DFT (r2SCAN) run on cotunnite-type TaON finished: compression modulus = 316 GPa
r²SCAN+rVV10 run on YSeCl [Pmmn] finished: magnetic moment per atom = 0.00 μ_B/atom
DFT (PBE) run on (210)-oriented InTe-II surface finished: surface energy = 0.23 J/m^2
DFT (PBE) run on LiBa2Si3 [P6/mmm], (20-21) surface finished: surface energy = 0.63 J/m^2
DFT (r2SCAN) run on ice VIII (H2O) finished: heat of formation = -1.03 eV per atom [measured: H2O (ice, P63/mmc): formation enthalpy -292.72 kJ/mol (298 K)]
DFT (r2SCAN) run on NaMgCl3 [R-3] finished: density ρ = 2.26 g/cc, energy above the convex hull of competing phases = 7 meV per atom, cohesive energy per atom = 3.46 eV per atom
DFT (r2SCAN) run on PrNiSb [P63/mmc] finished: heat of formation = -0.92 eV per atom
DFT (PBE) run on F–Si(O)(O)–O–Si–CH3 surface dimer (ε = +0.5%) finished: E_strain + E_steric = 0.43 eV per dimer, ionization energy (IE) = 5.07 eV
TASK run on KIn3Cl4 [P21/m] finished: theoretical Eg^dir − Eg (TASK) = 0.24 eV
Our DFT code (PBEsol) run on Si: silicon with 1 N and 2 Si added, structure 9c8300 finished: E − E_start = -0.34 eV
r²SCAN+rVV10 run on Yb2MgSi2 [P4/mbm], (100) surface finished: vacuum work function = 3.85 eV
the study of a defect (r²SCAN, against HSE06's band edges) run on GaAlS3 [Cc], P dopant on a S site finished: ΔHf of the defect at EF = E_VBM + Eg/2 in its most favorable growth limit = 0.81 eV
PBE-D3(BJ) run on ATS-type SiO2 molecular sieve at 2 bar and 240 K finished: energy relative to quartz = 10.2 kJ/mol per T
r²SCAN+D4 run on CdI [C2/m] finished: heat of formation = -0.43 eV per atom
DFT (r2SCAN) run on NaNO2 [P21/c] finished: theoretical band gap = 2.95 eV [measured: NaNO2 (ferroelectric): optical gap 3.14 eV (single crystal, 293 K)]
r²SCAN+rVV10 run on Y2MgTe4 [R-3m] finished: density ρ = 5.20 g/cc, cohesive energy per atom = 4.35 eV per atom
DFT (r2SCAN) run on (11-20)-oriented Hf2NiPt5 surface [P-62m], spin-unpolarized finished: surface energy = 2.01 J/m^2
PET-MAD corrected by r²SCAN, by classical dynamics run on PbLaSnF7 [Cm], element: F, temperature: 800, vacancies: 0 finished: base-10 logarithm of the fluorine tracer diffusion coefficient (or its upper limit) in the pristine crystal at 800 K from molecular dynamics using a DFT-corrected interatomic potential = -4.99 cm²/s, log F-ion conductivity (or upper bound) of the defect-free crystal at 800 K = 0.32 log₁₀ of S/cm, activation energy for F diffusion in the perfect crystal from MD with a DFT-corrected potential = 0.29 eV
VASP (PBEsol with hybrid band edges) run on WS2 containing 10^20 Nb atoms/cm³, grown at 900 °C and anion richness 0.4 (0 = anion-poor, 1 = anion-rich) (remark: in holes, at the solubility limit) finished: log₁₀ of the upper limit on doping in cm⁻³ = 19.43
DFT (PBE) run on K2SiH3Br [R3m] finished: heat of formation = -0.59 eV per atom
r²SCAN+rVV10 run on K3Ir4As4 [I-43m] finished: volume = 20.4 A^3/atom
DFT (r2SCAN) run on RuIrP [P4/nmm] finished: volume = 14.1 A^3/atom
VASP (LDA) run on indium ejected from its lattice site in InSb under an applied strain of +1% finished: threshold displacement energy = 5.98 eV, activation energy Ea for return to the lattice site = 0.465 eV, relaxation volume of the defect pair = -16.7 Å³
r²SCAN+rVV10 run on TlSnF7 [P21] finished: magnetic moment per atom = 0.00 μ_B/atom
HSE06 with PBEsol spin-orbit shift and charged-cell correction run on 4H-SiC grown at T = 1900 °C with anion share 0.8 and doped with Al to 10^19.05 cm^-3 finished: EA − EV = 0.213 eV
Golden-rule ionisation rates on PBE orbitals with energies corrected to HSE06 run on ZB-AlGaN2 of thickness 5 µm with 1.8 × 10¹⁶ dopants per cm³ finished: threshold energy for hole-initiated impact ionization = 5.27 eV
DFT (PBE) run on CsCl-type RuGa finished: magnetic moment per atom = 0.00 μ_B/atom
DFT (r2SCAN) run on L21 Co2VSi finished: heat of formation = -0.47 eV per atom
DFT (r2SCAN) run on Ru2ZrSb [I4/mmm] finished: heat of formation = -0.49 eV per atom
vdW-DF3-opt2 run on AsTeI [P3m1] finished: heat of formation = -0.13 eV per atom
DFT (PBEsol) run on phenakite (Be2SiO4) finished: heat of formation = -2.84 eV per atom [measured: formation enthalpy -2144.3 kJ/mol (298 K)]
r²SCAN+rVV10 run on TaOI2 [C2/m] finished: volume = 26.9 A^3/atom [measured: volume 26.61 Å³/atom (293 K, diffraction)]